DFT results

According to PET-OMat-S (machine-learned potential), TiMoN (P3m1, #156) has a bulk modulus of 224 GPa. According to PET-OMat-S (machine-learned potential), Pb2HgTe3 (P-3m1, #164) (remark: without LO-TO splitting) has a maximum zone-center phonon frequency (no LO-TO splitting) of 105 1/cm. According to GGA-PBE, Mg4Se3S (Pm-3m) has a formation enthalpy of -1.27 eV atom⁻¹. At the GGA-PBEsol level, ordered Si0.5Ge0.25Sn0.25 (P-4m2, #115) (ε_biax = +2% in the (001) plane) shows a bulk modulus of 62 GPa. According to PBEsol on HSE06 bands + spin-orbit coupling, rhombohedral Al4C3 (R-3m) (at 12 GPa) has an isotropic average of the electron mobility at room temperature of 304.1 cm² V⁻¹ s⁻¹, a μn (⊥ c, T = 300 K) of 374.3 cm² V⁻¹ s⁻¹, a mobility of electrons parallel to the c axis at room temperature of 163.6 cm² V⁻¹ s⁻¹, a one-third of the trace of the hole mobility tensor at room temperature of 21.18 cm² V⁻¹ s⁻¹ and a hole mobility in the ab plane at room temperature of 26.75 cm² V⁻¹ s⁻¹. At the GGA-PBEsol level, Ru2AlSi (P4/mmm, #123) shows a transverse sound velocity vt of the polycrystalline aggregate of 4.016 km s⁻¹ and a θD^el of 572.0 K. According to GGA-PBEsol, 3C-SiC (F-43m) (at 5 GPa) has a reciprocal of the direction-averaged inverse hole effective mass of 0.497 m_0, a Hill shear modulus of 191.9 GPa, a Hill-averaged Young's modulus of 454.7 GPa, a C11 of 409.1 GPa and a C12 of 155.6 GPa. Measurements on SiC (3C, F-43m) at ambient pressure find a hole mass of 0.45 m_e. Measurements on SiC (F-43m) at ambient pressure find a Young's modulus of 440 GPa (polycrystal, CVD, over 99.99% dense) and a C12 of 132 GPa (give or take 10). Measurements on SiC (cubic, F-43m) at ambient pressure find a C11 of 390 GPa. Measurements on SiC (zinc blende (3C, beta), F-43m) at ambient pressure find a shear modulus of 192 GPa (quoted earlier experiment). According to PET-OMAD-S (machine-learned potential), antifluorite Li2Te (Fm-3m) has an atomic volume of 22.3 Å3/atom. When it is measured, the volume is 22.93 Å³/atom (diffraction). According to GGA-PBEsol, rock-salt SrS (ε_biax = +4.5% in the (111) plane) has a unit-cell parameter a of 6.076 Å, a mass density of 3.559 g/cc, an average distance from each atom to its closest neighbor of 3.038 Å, a shortest S–X distance (X in the first shell) of 3.038 Å, a longest S bond length in the first coordination shell of 3.038 Å and a strain along the (111) plane normal of -3.790 %. As measured, unstrained SrS (Fm-3m) has a = 6.024 Å (powder, X-ray diffraction) and a density of 3.643 g/cm³. At the r²SCAN level, CaGaN (P4/nmm, #129) shows a c-axis resistivity–mean free path product of 105.8 10⁻¹⁶ Ω m². At the GGA-PBE level, rock-salt TiC shows a C44 of 166.6 GPa, a Poisson's ratio (Voigt–Reuss–Hill average) of 0.214, a longitudinal wave speed cL in a polycrystal of 10.03 km s⁻¹, a transverse sound velocity vt of the polycrystalline aggregate of 6.046 km s⁻¹ and a θD^el of 918.1 K. Experimentally, it has a C44 of 175 GPa, a Poisson's ratio of 0.188 (NaCl type, ceramic, 296 K, hot pressed, porosity below 2%), a longitudinal speed of sound of 10.03 km/s (298 K), a transverse speed of sound of 6.1 km/s (ceramic, 96% dense, pulse-echo ultrasonic) and a Debye temperature of 845 K (calorimetric). According to GGA-PBEsol, Zr2N2S (P-3m1, #164) has a C13 of 102.4 GPa, a C33 of 261.0 GPa, a C44 of 101.2 GPa, a Poisson's ratio (Voigt–Reuss–Hill average) of 0.287, a longitudinal wave speed cL in a polycrystal of 7.072 km s⁻¹ and a transverse sound velocity vt of the polycrystalline aggregate of 3.865 km s⁻¹. At the GGA-PBEsol level, delafossite AgInO2 (R-3m) (at 20 GPa) shows a (V − V0)/V0 of -12.13 %. According to r²SCAN, ordered Sc0.25Ga0.5In0.25N (Cmmm, #65) has an atomic volume of 10.9 Å3/atom. According to r²SCAN, LiBi (P4/mmm) has a bulk modulus of 38 GPa. At the r²SCAN level, calcite CaCO3 (R-3c) shows a unit-cell parameter a of 5.021 Å, a cell parameter along the c axis of 16.96 Å, a mass density of 2.693 g/cc and an average distance from each atom to its closest neighbor of 1.506 Å. As measured, CaCO3 (R-3c) has a = 4.99, c = 17.002 Å (trigonal) and a density of 2.71 g/cm³ (calcite, at STP).